{"compound": "Co2RhHf3", "space_group": "Cmmm, #65", "method": "r²SCAN", "lattice constant a [Å]": 4.491, "lattice parameter b [Å]": 13.39, "c [Å]": 3.172, "mass density [g/cc]": 13.16, "mean nearest-neighbour distance [Å]": 2.706, "shortest interatomic distance [Å]": 2.688}
{"compound": "RuBaO3", "space_group": "P63mc, #186", "experiment": "RuBaO3 (R-3m): volume 13.78 Å³/atom (diffraction)", "method": "r²SCAN", "mean atomic volume [Å^3/atom]": 14.5}
{"compound": "Pt4Rh3Cr2", "space_group": "C2/m, #12", "method": "GGA-PBEsol", "remark": "not the ground state", "bulk modulus B0 [GPa]": 249}
{"compound": "AuRh2Ti3", "space_group": "P4/mmm, #123", "system": "Nb_Ti (next to 8 Rh and 4 Ti), 1 in 12", "method": "GGA-PBEsol", "DOS within ~0.4 eV of EF [states/eV per atom]": 1.154, "largest atomic spin magnetic moment [μ_B]": 0.000, "spin polarization near EF [%]": 4.37}